Computed values

| Crystal | Space group | System | Theory | Remark | Result | experimental value |
|---|---|---|---|---|---|---|
| In2SSe2 | P-3m1, #164 | - | LDA | without LO-TO splitting | top zone-centre optical mode 225 cm-1 | - |
| SnHf2SiO8 | Pmmm, #47 | - | r2SCAN | - | volume 11.3 Å^3/atom | - |
| TiZrBa2O6 | P4/mmm, #123 | - | SCAN | doubtful: it includes the strain energy of another functional's geometry | E_f -3.58 eV per atom | - |
| molybdenum | P63/mmc, #194 | - | MS2 | - | theoretical bandgap energy 0.00 eV | Mo (Im-3m): band gap = 0 eV (a metal, no gap) |
| SnPtTe4 | - | sheet | r2SCAN | - | E_vac − E_VBM 5.01 eV | - |
| AlNi6Cu | P4/mmm, #123 | - | PBE | - | E_f -0.19 eV per atom | - |
| PbAs2O6 | P-31m, #162 | - | GLLB-SC | - | theoretical bandgap energy 3.68 eV | - |
| Ti2ZrO6 | C2, #5 | (100) in-plane biaxial strain of +1.5%, no out-of-plane cell relaxation | PBEsol | - | theoretical bandgap energy 3.64 eV | - |